Simulation summary

crystal & space group & theory & lattice constant a [Å] & lattice constant b [Å] & observed \\
\hline
LuLa$_3$Se$_6$ & No. 58 & r2SCAN & 14.764 & 17.778 & a = 14.62, b = 17.574, c = 4.154 Å (single crystal, 193 K, single-crystal X-ray diffraction, on the paper's own axes) \\